1. hexagonal MnTe (space group P63/mmc), ε_biax = +1.5% in the (11-20) plane, all other strains zero: PBEsol mean nearest-neighbour (NN) spacing 2.788 angstrom, minimum distance from Mn to its nearest neighbors 2.788 angstrom, largest Mn–ligand distance in the first coordination shell 3.141 angstrom
2. rhombohedral Al2NP (space group R3m), [1-100] axis strained uniaxially by -0.5%: PBEsol computed E_gap 0.00 eV
3. KTaO3 (space group Pm-3m): PBEsol volume 12.7 Å3/atom [measured: volume 12.69 Å³/atom (298 K, diffraction)]
4. rhombohedral Ir2Co3Si10 (space group R-3m): PET-OMat-S (machine-learned potential) Hill shear modulus 54.02 GPa, E_Hill 144.7 GPa, single-crystal elastic constant C11 214.2 GPa, single-crystal elastic constant C12 98.08 GPa, single-crystal elastic constant C13 123.2 GPa, single-crystal elastic constant C33 245.1 GPa
5. trigonal PdAu6CuIn2 (space group P3m1): PBE computed E_gap 0.00 eV
6. PbSnS2, two-dimensional crystal, +0.75% in-plane biaxial strain: PET-MAD-S 1.6 (machine-learned potential) strain energy 0.668 meV/atom, mean normal membrane stress (tension positive) 0.321 N/m
7. tetragonal ordered Cd0.5Zn0.5Se (space group P-4m2), ε_biax = +3% in the (001) plane, all other strains zero: PBEsol m_h* (harmonic average over directions) 0.160 m_e, strain energy 15.62 meV/atom, average in-plane stress (tensile positive) 3.258 GPa
8. rhombohedral Co2Ni3Cu2 (space group R3m), under biaxial strain of -2% in the (0001) plane: PBE net magnetization 0.71 μ_B/atom
9. trigonal Sb2PCl (space group P3m1), at p = 6 GPa: PBEsol unit-cell parameter a 3.661 angstrom, c 22.98 angstrom, ρ 5.789 g/cm³, mean nearest-neighbour (NN) spacing 2.742 angstrom, minimum distance from P to its nearest neighbors 2.534 angstrom, largest P–ligand distance in the first coordination shell 2.597 angstrom
10. ZnAl2O4 spinel (space group Fd-3m), under biaxial strain of +3% in the (001) plane: PBE ε(0) 10.2 [measured: unstrained ZnAl2O4 (spinel, Fd-3m): static permittivity 8.5 (ceramic, at microwave frequency)]
11. MgZn2O3 (space group Cmc21): PBE volume 12.3 Å3/atom
12. orthorhombic PbCd2SSe2 (space group Imm2): PBE (remark: doubtful) m_h* (harmonic average over directions) 1.291 m_e
13. trigonal Ga2ScB3N6 (space group P3m1): WC computed lowest direct bandgap 2.411 eV
14. cubic LiAlMn4Se8 (space group F-43m): PBEsol (remark: not the ground state) computed E_gap 0.00 eV
15. wurtzite LiF (space group P63mc), -2% biaxial strain in the (0001) plane: PBEsol out-of-plane strain normal to (0001) 2.370 %
16. orthorhombic TiSi2O6 (space group C222), under biaxial strain of +2.4% in the (100) plane: GLLB-SC (remark: doubtful) CBM effective mass 4.13 m_e
17. hexagonal WMo2C3 (space group P-6m2), [1-100] axis strained uniaxially by -2%: PET-MAD-S 1.6 (machine-learned potential) strain energy 5.975 meV/atom, longitudinal stress in uniaxial tension (+) or compression (−) -9.078 GPa
18. LaAgPbSb (space group P4/nmm), +1.5% biaxial strain in the (110) plane: PBE density of electronic states g(E) within roughly 0.2 eV on either side of the Fermi level 0.610 states/eV per atom, strain energy 3.425 meV/atom, average in-plane stress (tensile positive) 1.292 GPa
19. trigonal ordered Ta0.75Nb0.25C (space group P3m1), keeping the Ta3NbN4 lattice: LAK density of electronic states g(E) within roughly 0.2 eV on either side of the Fermi level 0.626 states/eV per atom
20. orthorhombic ordered CuGa0.5Al1.5 (space group Pmmm): PBE density of electronic states g(E) within roughly 0.2 eV on either side of the Fermi level 0.334 states/eV per atom
21. tetragonal SnSe2 (space group I-42d): r2SCAN (remark: doubtful: it includes the strain energy of another functional's geometry) ΔH_f -0.38 eV per atom [measured: SnSe2 (P-3m1): formation enthalpy -124.7 kJ/mol (298 K)]
22. hexagonal SbVS4 (space group P-6m2), ferromagnetic (10-10) planes stacked antiferromagnetically: LDA (remark: doubtful) density of electronic states g(E) within roughly 0.4 eV on either side of the Fermi level 0.616 states/eV per atom
23. 1T-WS2 (space group P-3m1): LDA (remark: doubtful: it includes the strain energy of another functional's geometry) ΔH_f -0.72 eV per atom [measured: WS2 (hexagonal, P63/mmc): formation enthalpy -259.4 kJ/mol (298 K)]
24. orthorhombic Fe5Ni3 (space group C222): PBEsol largest Ni–ligand distance in the first coordination shell 2.507 angstrom
25. orthorhombic Ag2SiO3 (space group Cmcm): PBE CBM effective mass 0.65 m_e
26. GeSe, two-dimensional crystal, uniaxially strained by +0.75% along a shortest lattice vector: PBEsol CBM depth below vacuum 3.48 eV
27. KBiHf2Se6 (space group P4/mmm): PBE volume 28.4 Å3/atom
28. monoclinic CrMoN2 (space group Cm): MACE-MPA-0 (machine-learned potential) ΔH_f -0.40 eV per atom
29. tetragonal CaMgNH (space group I-4m2), keeping the CaMgNF lattice: WC CBM effective mass 0.42 m_e
30. InAl2F9 (space group P4/mmm), at 1.5 GPa: PBEsol m_h* (harmonic average over directions) 2.781 m_e
31. monoclinic Be2LiZnAl2 (space group Pm): PET-OMat-S (machine-learned potential) volume 14.3 Å3/atom
32. monoclinic PdTaNbS6 (space group Cm), [010] axis strained uniaxially by +2.25%: PBE+D3(BJ) density of electronic states g(E) within roughly 0.2 eV on either side of the Fermi level 0.133 states/eV per atom, strain energy 4.591 meV/atom, longitudinal stress in uniaxial tension (+) or compression (−) 3.685 GPa